tetragonal HfSi4C5(100) slab (space group I-4), 14.1 Å film
functional: r2SCANh
remark: doubtful: the step to a band edge, which was taken from another method's bands, may not hold here
electron affinity (EA): 4.9 eV

AuCuSb (space group Pmm2), neutral Sb vacancy (next to 6 Au and 3 Cu), 24-atom cell, from the pure elements
functional: SevenNet-l3i5 (machine-learned potential)
remark: doubtful: it relaxed to a cell whose proportions differ from the given one's by over 8%
ΔE_f: 0.8 eV

cubic PdPt3 (space group Pm-3m)
functional: PBE
formation enthalpy: 0.0 eV atom⁻¹

TiTaC2 (space group R-3m), neutral Ti-on-Ta antisite, 28-atom cell, from the pure elements
functional: r2SCAN
ΔE_f: -0.7 eV

HfMoN2 (space group P-6m2)
functional: SevenNet-l3i5 (machine-learned potential)
min. optical phonon freq. at Γ (imag. as negative): 124.5 1/cm

SrCu2O3 (space group Cmmm), (100) surface, 9.8 Å film
functional: WC
workfunction: 4.1 eV

Ga5AlN6 (space group R3), As substituting for N (site 2 of 4), 1 in 24
functional: r2SCAN
lattice constant a: 5.553 Å
c-axis length: 15.66 Å
average distance from the dopant site to its 4 nearest neighbors: 2.261 Å
relative change in volume per atom: 3.185 %

monoclinic ordered Cd0.6Zn0.3Hg0.1Se0.2Te0.8 (space group C2)
functional: SevenNet-0 (machine-learned potential)
bulk modulus: 36 GPa

Ni5Pt3GeSi7 (space group Pm)
functional: r2SCAN
volume per atom: 13 Å^3/atom

2H-TaS2 (space group P6_3/mmc), sheet, 1 layer
functional: r2SCAN+D3(BJ)-ATM
formation enthalpy: -1.2 eV atom⁻¹

TiSnO4 (space group P21/c)
functional: PBEsol
mass density: 6.188 g cm⁻³
⟨d_NN⟩: 1.983 Å
lattice constant a: 4.990 Å
lattice constant b: 4.983 Å
c-axis length: 4.978 Å
conventional unit cell angle β: 91.20 degrees

orthorhombic Ca12BiP2Sb3O3 (space group Fmm2)
functional: PBEsol
avg. distance from P to its 9 NNs: 3.110 Å

cubic SrTiO3 (space group Pm-3m), vanadium on the Ti site, 1 in 8
functional: LDA+U
total spin magnetic moment of the cell: 1 μB
maximum atom-resolved spin moment: 0.888 μB

hexagonal WC, under -3% of biaxial strain in the (0001) plane
functional: PBE
lattice constant a: 2.836 Å
c-axis length: 2.878 Å
measured: unstrained WC (hexagonal, P-6m2): a = 2.9, c = 2.8 Å

tetragonal CaCo2As2(101) slab (space group I4/mmm), 11.2 Å film
functional: PBE
average DOS within approximately ±0.2 eV of the Fermi level: 0.714 states/eV per atom
spin polarization near E_F: 16.08 %
maximum atom-resolved spin moment: 0.362 μB

orthorhombic ordered Hf0.5Ti0.5Ge(010) slab (space group Amm2), 3.8 Å film
functional: AM05
workfunction: 3.8 eV

tetragonal BaCdPF(100) slab (space group P4/nmm), 6.6 Å film
functional: PBE+D3(BJ)
remark: doubtful: it includes the strain energy of another functional's geometry
surface energy: 0.9 J/m^2

monoclinic NbVO5(010) slab (space group Cm), 7.5 Å film
functional: SCAN
electron affinity (EA): 5.1 eV

monoclinic HfO2(010) slab (space group P2_1/c), 7.7 Å film
functional: LDA
electron affinity (EA): 1.6 eV
measured: HfO2 (phase not stated): electron affinity 2.7 eV

TiTaC (space group P3m1)
functional: r2SCAN
volume per atom: 13 Å^3/atom

hexagonal H4NF(10-10) slab, 3.8 Å film
functional: LDA
computed energy band gap: 5.9 eV

trigonal HfMoCO (space group P3m1)
functional: AM05
average DOS within approximately ±0.4 eV of the Fermi level: 0.412 states/eV per atom

half-Heusler YPtSb
functional: r2SCAN+rVV10
aggregate compressional wave velocity V_P: 4.390 km s⁻¹
speed of sound (shear waves, polycrystal): 2.388 km s⁻¹
Debye temperature (elastic): 276.8 K
measured: longitudinal speed of sound 4.409 km/s (polycrystal, 92.4% dense, ultrasonic pulse echo), transverse speed of sound 2.512 km/s (polycrystal, 92.4% dense, ultrasonic pulse echo), Debye temperature 283 K (polycrystal, 92.4% dense, from elastic constants, from ultrasonic pulse-echo speeds of sound)

L12 ScAl3(111) slab (space group Pm-3m), 11.8 Å film
functional: r2SCAN
workfunction: 4.4 eV